cubic AgSeF$_{6}$ in Fm-3m, No. 225, on the lattice of AgTeF6 | PET-MAD-S 1.6 (machine-learned potential) (remark: without LO-TO splitting) | highest zone-center phonon 466 cm⁻¹
cubic BaSi$_{2}$, +2.4% biaxial strain in the (001) plane | PBEsol (remark: without LO-TO splitting) | highest zone-center phonon 360 cm⁻¹; vs experiment: BaSi2 (orthorhombic, Pnma): highest zone-centre phonon 486 cm⁻¹ (film, Raman microscopy)
Hg3MgSe2Te2 in R3m | PBEsol (remark: without LO-TO splitting) | highest zone-center phonon 241 cm⁻¹
rhombohedral Cu$_{3}$Ir$_{4}$ in R3, No. 146, at 10 GPa | CHGNet 0.3.0 (machine-learned potential) (remark: without LO-TO splitting) | highest zone-center phonon 203 cm⁻¹